DFT results

[r²SCAN+rVV10] TaBr5 [C2/m]: magnetic moment per atom = 0.00 μ_B/atom
[r²SCAN+U] LiMnCl3 [R3c]: magnetic moment per atom = 0.00 μ_B/atom
[PBE0] cubic Li₃AlF₆ [Fm3̄m, No. 225]: magnetic moment per atom = 0.00 μ_B/atom
[r²SCAN+rVV10] orthorhombic Li₂MnO₂ [Immm, No. 71]: magnetic moment per atom = 0.00 μ_B/atom
[HSE06 hybrid DFT] trigonal NaLuF₄ [P3, No. 143]: magnetic moment per atom = 0.00 μ_B/atom
[DFT (PBE)] orthorhombic Co₂FeInSe₄ [I2₁2₁2₁, No. 24]: magnetic moment per atom = 0.00 μ_B/atom
[r2SCAN meta-GGA] monoclinic FeRuF₈ [C2/m, No. 12]: magnetic moment per atom = 0.00 μ_B/atom
[r2SCAN meta-GGA] Ca2O [R-3m]: magnetic moment per atom = 0.00 μ_B/atom
[r²SCAN+rVV10] cubic Ba₂RuCl₆ [Fm3̄m, No. 225]: magnetic moment per atom = 0.00 μ_B/atom
[r²SCAN+rVV10] triclinic AlSi₂O₅(OH) [P1̄, No. 2]: magnetic moment per atom = 0.00 μ_B/atom
[DFT (PBE)] orthorhombic Ti₂Si [Pnma, No. 62]: magnetic moment per atom = 0.00 μ_B/atom
[r²SCAN+rVV10] hexagonal SrCl₂ [P6₃mc, No. 186]: magnetic moment per atom = 0.00 μ_B/atom
[r2SCAN meta-GGA] tetragonal Co₂Ni₄B₃ [I4/mcm, No. 140]: magnetic moment per atom = 0.00 μ_B/atom
[r²SCAN+U] double perovskite Pr₂NiMnO₆ (remark: 4f moments left out): magnetic moment per atom = 0.50 μ_B/atom; vs expt.: saturation moment per atom 0.495 μB (monoclinic double perovskite, ceramic, 10 K, SQUID magnetometry)
[r2SCAN meta-GGA] trigonal BaOs₂O₆ [P3̄1m, No. 162]: magnetic moment per atom = 0.22 μ_B/atom
[r²SCAN+rVV10] monoclinic Ti₃Pt₂Be [P2₁/m, No. 11]: magnetic moment per atom = 0.00 μ_B/atom
[r²SCAN+rVV10] orthorhombic BaCu₂O₄ [Cmmm, No. 65]: magnetic moment per atom = 0.00 μ_B/atom
[HSEsol] rhombohedral K₅CuSb₂ [R3̄m, No. 166]: magnetic moment per atom = 0.00 μ_B/atom
[r²SCAN+rVV10] tetragonal Eu₈Bi₄H₂O [I4/mmm, No. 139]: magnetic moment per atom = 3.73 μ_B/atom
[DFT (PBE)] MgWPt8 [P4/m]: magnetic moment per atom = 0.00 μ_B/atom
[r2SCAN meta-GGA] trigonal ScIr₂Sn₂ [P3̄m1, No. 164]: magnetic moment per atom = 0.00 μ_B/atom
[r2SCAN meta-GGA] orthorhombic Zr₃Rh₂PtSn₃ [Imm2, No. 44]: magnetic moment per atom = 0.00 μ_B/atom
[r²SCAN+U] K2Mn2Fe8TiO17 [R-3m]: magnetic moment per atom = 0.00 μ_B/atom
[r2SCAN meta-GGA] hexagonal Re₂OsC [P6̄m2, No. 187]: magnetic moment per atom = 0.00 μ_B/atom